Computed values

According to r2SCAN, Y2PtCd (Fm-3m, #225) has a density of states N(E) averaged over approximately E_F ± 0.2 eV of 0.522 states/eV per atom and a Fermi velocity averaged over the Fermi surface of 5.232 10⁵ m/s.
According to PBEsol, CsMg4P3 (P4/mmm, #123) has a θ_D from elastic constants of 314.3 K.
According to rev-vdW-DF2, ScZr2ZnN (P4/mmm) has a density of states N(E) averaged over approximately E_F ± 0.2 eV of 0.468 states/eV per atom.
At the MS2 level, C15 ZrCo2 (Fd-3m) (+1.6% uniaxial strain along [001]) shows an atomic volume of 13 Å^3/atom. When unstrained ZrCo2 (Fd-3m) is measured, the volume is 13.89 Å³/atom (diffraction).